DFT results

* TiZr₂NbN₄ in #187: LDA volume per atom 11 Å³/atom
* Ti₃NbN₄ in #123: GFN1-xTB (tight binding) single-crystal elastic constant C44 106.4 GPa, polycrystalline Poisson's ratio ν (Hill average) 0.295, speed of sound (longitudinal, polycrystalline) 7.580 km/s, polycrystalline transverse sound velocity 4.086 km/s, Debye temperature from elastic constants 664.2 K
* TiInN₂ in #129, superlattice, 2/2 stacking: PBEsol+SOC density of electronic states g(E) within roughly 0.4 eV on either side of the Fermi level 0.264 states/eV per atom
* Ba₂LaTaO₆ in #148: PBEsol theoretical smallest valence-to-conduction band gap at the same k-point 3.779 eV
* InAl₃As₄ in #215: GFN1-xTB (tight binding) volume per atom 23 Å³/atom
* TaW₂CN₂ in #187, at the lattice parameters of TaNb₂CN₂: r2SCAN density of electronic states g(E) within roughly 0.2 eV on either side of the Fermi level 0.320 states/eV per atom
* cubic BAs in #216, (001)-plane biaxial strain: +3%, cell clamped out of plane: LDA effective mass of electrons 0.30 mₑ
* hcp Hf in P63/mmc: r2SCAN ρ0λ along c 12.24 10⁻¹⁶ Ω m²
* AlH₃ in #167, +2% (101̄0) biaxial strain: GW (G0W0@PBE) theoretical smallest valence-to-conduction band gap at the same k-point 4.382 eV [measured: unstrained AlH3 (R-3c): optical gap 3.72 eV (powder, UV-vis diffuse reflectance absorption edge)]
* KYS2 in R-3m, -1.5% biaxial strain in the (0001) plane: PBEsol on HSE06 bands + SOC spherically averaged electron mobility μn (300 K) 39.05 cm²/Vs, electron mobility μn (avg. in strained plane, T = 300 K) 43.40 cm²/Vs, out-of-plane electron mobility at room temperature under in-plane strain 30.35 cm²/Vs
* zinc-blende CdSe in #216, P = 3 GPa: Stillinger-Weber (force field) volume per atom 26 Å³/atom [measured: CdSe (P63mc) at ambient pressure: volume 28.05 Å³/atom (diffraction)]
* vacancy-ordered double perovskite Rb₂SnBr₆: r2SCAN length of lattice vector a 10.75 Å, density 4.110 g/cm3, ⟨dNN⟩ 2.884 Å [measured: a = 10.64 Å]
* α-MgH₂ in #136, +1% strain applied along the [110] axis: PBEsol length of lattice vector a 4.496 Å, unit-cell parameter c 3.000 Å, density 1.442 g/cm3, ⟨dNN⟩ 1.935 Å, d_min(Mg–first shell) 1.927 Å, first-shell Mg bond distance (max.) 1.953 Å [measured: unstrained MgH2 (P42/mnm): a = 4.518, c = 3.023 Å (300 K, synchrotron powder XRD), density 1.45 g/cm³]
* rock-salt MgS in #225, (001)-plane biaxial strain: +2%, cell clamped out of plane: PBEsol ⟨dNN⟩ 2.589 Å, d_min(Mg–first shell) 2.589 Å, first-shell Mg bond distance (max.) 2.641 Å
* LiBC in #194: CHGNet 0.3.0 (machine-learned potential) volume per atom 8 Å³/atom
* LuOF in #166: MS2 theoretical band-gap energy 5.3 eV
* Heusler TiNi₂Ga: PET-OMAD-S (machine-learned potential) (remark: without LO-TO splitting) top zone-centre optical mode 250 cm-1
* RbKTe in F-43m: rSCAN formation energy per atom -1.2 eV per atom
* B₂NP in #26: HSE03 theoretical band-gap energy 1.5 eV
* HfZrTiN₃ in #107: PBE density of electronic states g(E) within roughly 0.2 eV on either side of the Fermi level 0.337 states/eV per atom
* zinc-blende AlP in #216: PBE volume per atom 21 Å³/atom
* HgTe in #216, P = 2 GPa: Stillinger-Weber (force field) volume per atom 32 Å³/atom [measured: HgTe (F-43m) at ambient pressure: volume 33.50 Å³/atom (diffraction)]
* GeSiC₂ in #187, -1% strain applied along the [11̄00] axis: HSE06 theoretical smallest valence-to-conduction band gap at the same k-point 2.341 eV
* rock-salt SrS in Fm-3m, +2.4% biaxial strain in the (001) plane: PBEsol density 3.591 g/cm3, ⟨dNN⟩ 2.963 Å, d_min(S–first shell) 2.963 Å, first-shell S bond distance (max.) 3.056 Å, out-of-plane strain ε⊥ for the (001) orientation -0.709 % [measured: unstrained SrS (Fm-3m): density 3.643 g/cm³]